Computed values

Task: estimate the r2SCAN result for the (116) facet of YPd5Al2 (#139).
Answer: work function 4.15 eV

Task: estimate the r2SCAN result for Mg2IrAl (#216).
Answer: bulk modulus 119 GPa

Task: estimate the HSE06 result for CuCd2GaS4 (#82).
Answer: calculated least direct gap 1.83 eV, calculated band gap with spin-orbit coupling 1.82 eV, density 4.59 g/cm³ and energy above competing phases 12 meV/atom

Task: estimate the AMSET without the carriers' screening of phonons (r²SCAN's bands fitted to HSE06's, with spin-orbit coupling) result for chalcopyrite CuGaTe2 (I-42d).
Answer: Seebeck coefficient with 10¹⁹ electrons per cm³ at 600 K by AMSET -283 μV/K and rate at which polar phonons scatter electrons in the pure crystal at 600 K 24.0 per ps

Q: What does r2SCAN give for Ti3V2Mn3 (#71)?
A: The volume is 13.6 Å³ per atom.

Q: What does HSE06 give for PdSeO4 (C2/c)?
A: The calculated least direct gap is 3.48 eV, the calculated band gap with spin-orbit coupling is 3.37 eV, the density is 4.25 g/cm³ and the energy above competing phases is 7 meV/atom.

Task: estimate the Boltzmann equation in r²SCAN+rVV10 result for YBi3Te6 (R3m).
Answer: share of the lattice thermal conductivity that is tunnelling between modes at 300 K by the Boltzmann equation in r2SCAN 7.64 %, mean width of the phonons, as a share of their frequency, at 300 K by the Boltzmann equation in r2SCAN 1.96 % and mean lattice thermal conductivity at 300 K by the Boltzmann equation in r2SCAN 1.44 W/(m K)

Q: What does r²SCAN+rVV10 give for the (10-2) facet of Sn2P2Se6 (#7)?
A: The surface energy is 0.29 J/m².

Q: What does r²SCAN+rVV10 give for Pd6HgTe2 (#119)?
A: The net magnetic moment is 0.00 μB per atom.

Task: estimate the r²SCAN+rVV10 result for the (20-21) facet of WC-type HfS.
Answer: surface energy 2.14 J/m²

Q: What does HSE06 give for Ag2S (#63)?
A: The calculated least direct gap is 1.87 eV, the calculated band gap with spin-orbit coupling is 1.86 eV and the density is 6.11 g/cm³.
Measurements on Ag2S (P21/c) find a density of 7317 kg/m³ (298 K). Measurements on Ag2S (monoclinic phase I (distorted anti-PbCl2 type), P21/c) find a band gap of 0.9 eV (synchrotron IR transmission). Measurements on Ag2S (monoclinic, P21/c) find a band gap of 1.0 eV.

Q: What does r2SCAN give for CaNb3O6 (#71)?
A: The formation energy is -2.88 eV per atom.

Q: What does r²SCAN+rVV10 give for Pb3WO6 (#15)?
A: The formation energy is -1.78 eV per atom.

Task: estimate the r2SCAN result for spinel ZnIn2O4 (#227).
Answer: lattice thermal conductivity along a at 300 K by the Boltzmann equation in r2SCAN 18.20 W/(m K), lattice thermal conductivity along b at 300 K by the Boltzmann equation in r2SCAN 18.20 W/(m K), lattice thermal conductivity along c at 300 K by the Boltzmann equation in r2SCAN 18.20 W/(m K), free path beyond which half of the heat is carried at 300 K by the Boltzmann equation in r2SCAN 123.2 nm, mean lattice thermal conductivity with one isotope of each element at 300 K by the Boltzmann equation in r2SCAN 18.40 W/(m K) and share of the heat-carrying phonons' scattering that is by four-phonon collisions at 300 K by the Boltzmann equation in r2SCAN 5.0 %

Q: What does r2SCAN give for spinel CdGa2O4 (Fd-3m)?
A: The formation energy is -1.86 eV per atom.
Experimentally, it has a formation enthalpy of -324.1 kcal/mol (298 K).

Task: estimate the r2SCAN result for NiIr2 (#71).
Answer: volume 13.0 Å³ per atom

Q: What does r2SCAN give for the (11-23) facet of Mg2CoZn3 (#166)?
A: The work function is 4.10 eV.

Task: estimate the r2SCAN result for the (0001) facet of Ni3Sn-type Ni3In.
Answer: work function 4.71 eV

Q: What does anisotropic Eliashberg theory in PBEsol give for TiNb5C5 (#8)?
A: The superconducting temperature by anisotropic Eliashberg theory is 0.0 K.

Q: What does PBEsol give for LaCoSb2 (P4/nmm)?
A: The formation energy is -0.69 eV per atom.

Q: What does HSE06 give for BaAgSeF (#129)?
A: The net magnetic moment is 0.00 μB per atom.

Q: What does r²SCAN+U with independent particles and r²SCAN+U's gap, at long wavelengths give for Cu3MgV4O14 (#1)?
A: The long-wave birefringence by independent particles is 0.212 and the long-wave refractive index by independent particles is 2.19.

Task: estimate the HSEsol result for BaMgF4 (#36).
Answer: formation energy -3.90 eV per atom

Task: estimate the r2SCAN result for beta-B2O3 (#36).
Answer: electronic permittivity by r2SCAN 2.89